Simulation summary

cubic Cs2SnBr6 was studied in revPBE, where its lattice constant a equals 11.781 Å. Experimentally, Cs2SnBr6 (Fm-3m) has a = 10.79 Å (J1_1 (K2PtCl6 type), diffraction).
spinel CdIn2O4 (Fd-3m) was studied in HSE06, where its lattice constant a equals 9.189 Å. When CdIn2O4 (Fd-3m) is measured, a = 9.167 Å (spinel).
Within vdW-DF-cx, K2SiO3 (P21/c) is found to have a lattice constant a of 6.270 Å, a lattice constant b of 12.791 Å, a lattice constant c of 15.736 Å and a cell angle β of 107.41 degrees.
Within B3LYP, orthoferrite YFeO3 is found to have a lattice constant a of 5.629 Å, a lattice constant b of 7.686 Å and a lattice constant c of 5.319 Å. Experimentally, it has a = 5.601, b = 7.613, c = 5.285 Å (295 K, powder XRD, on the paper's own axes).
beta-Ge3N4 (P63/m) was studied in HSE06, where its lattice constant a equals 8.031 Å and its lattice constant c equals 3.078 Å. Measurements on it find a = 8.028, c = 3.077 Å (β).
ErCl3 (C2/m) was studied in B3LYP (remark: it relaxed far from the starting structure), where its lattice constant a equals 6.980 Å, its lattice constant b equals 12.091 Å, its lattice constant c equals 8.850 Å and its cell angle β equals 105.56 degrees.
orthorhombic SnSe (Pnma) was studied in HSE06, where its lattice constant a equals 11.649 Å, its lattice constant b equals 4.131 Å and its lattice constant c equals 4.599 Å. In experiments on SnSe (Pnma), a = 11.515, b = 4.159, c = 4.451 Å (on the paper's own axes).
orthorhombic LiGaSe2 was studied in HSE06+D3, where its lattice constant a equals 6.766 Å, its lattice constant b equals 8.085 Å and its lattice constant c equals 6.478 Å. Experimentally, LiGaSe2 (Pna21) has a = 6.832, b = 8.237, c = 6.535 Å (diffraction, on the paper's own axes).
Within vdW-DF3-opt2, cubic RbBH4 (F-43m) is found to have a lattice constant a of 6.847 Å.
Within r2SCAN+D4, Nb3Se5Cl7 (P21/m) is found to have a lattice constant a of 7.737 Å, a lattice constant b of 12.682 Å, a lattice constant c of 8.170 Å and a cell angle β of 107.17 degrees.
orpiment (As2S3) was studied in LDA, where its lattice constant a equals 3.924 Å, its lattice constant b equals 9.186 Å, its lattice constant c equals 12.087 Å and its cell angle β equals 108.46 degrees. Measurements on it find a = 4.22, b = 9.57, c = 11.46 Å (monoclinic layered orpiment, powder XRD, on the paper's own axes).
Within HSE06, SrB4O7 (Pmn21) is found to have a lattice constant a of 10.728 Å, a lattice constant b of 4.424 Å and a lattice constant c of 4.232 Å. As measured, it has a = 10.711, b = 4.427, c = 4.235 Å (diffraction, on the paper's own axes).
Mn5Si3-type Zr5Si3 (P63/mcm) was studied in revPBE, where its lattice constant a equals 8.032 Å and its lattice constant c equals 5.605 Å. As measured, it has a = 7.87, c = 5.547 Å (Mn5Si3 type).
Within vdW-DF3-opt2, K3GdF6 (P21/c) is found to have a lattice constant a of 6.319 Å, a lattice constant b of 6.605 Å, a lattice constant c of 10.851 Å and a cell angle β of 124.07 degrees. Experiment gives it a = 6.376, b = 6.592 Å (single crystal, single-crystal X-ray diffraction, on the paper's own axes).
rhombohedral NdAlO3 was studied in revPBE+D3, where its lattice constant a equals 5.346 Å and its lattice constant c equals 12.914 Å. In experiments on NdAlO3 (R-3c), a = 5.339, c = 12.996 Å (diffraction).
Within optB86b-vdW, Fe2B2O5 (P-1) is found to have a lattice constant a of 3.097 Å, a lattice constant b of 6.485 Å, a lattice constant c of 8.864 Å, a cell angle α of 102.61 degrees, a cell angle β of 88.03 degrees and a cell angle γ of 94.68 degrees. As measured, it has a = 3.239, b = 6.168, c = 9.387 Å (single crystal, single-crystal X-ray diffraction, on the paper's own axes).
Ti2GeC MAX phase (P63/mmc) was studied in rev-vdW-DF2, where its lattice constant a equals 3.078 Å and its lattice constant c equals 12.908 Å. Measurements on it find a = 3.078 Å (powder).
Within PBEsol, K2O2 (Cmce) is found to have a lattice constant a of 6.657 Å, a lattice constant b of 6.909 Å and a lattice constant c of 6.427 Å. In experiments on K2O2 (Cmce), a = 6.736, b = 7.001, c = 6.479 Å (diffraction, on the paper's own axes).
Rh2TiSn (I4/mmm) was studied in B3LYP, where its lattice constant a equals 4.170 Å and its lattice constant c equals 7.350 Å.
Within BLYP, half-Heusler MnNiSb (F-43m) is found to have a lattice constant a of 6.021 Å. Experimentally, it has a = 5.92 Å (C1_b half-Heusler).
Within vdW-DF2, Na2CdGe2Se6 (Cc) is found to have a lattice constant a of 7.752 Å, a lattice constant b of 13.714 Å, a lattice constant c of 12.704 Å and a cell angle β of 97.94 degrees.
Ti2InC MAX phase was studied in PBE, where its lattice constant a equals 3.144 Å and its lattice constant c equals 14.214 Å. Experiment gives it a = 3.13, c = 14.06 Å (MAX phase).
Within HSE06, rock-salt YN (Fm-3m) is found to have a lattice constant a of 4.882 Å. As measured, it has a = 4.894 Å (diffraction).
PtPb (P63/mmc) was studied in B3LYP, where its lattice constant a equals 4.423 Å and its lattice constant c equals 5.618 Å. Experiment gives PtPb (P63/mmc) a = 4.258, c = 5.467 Å (anti-NiAs type, 298 K).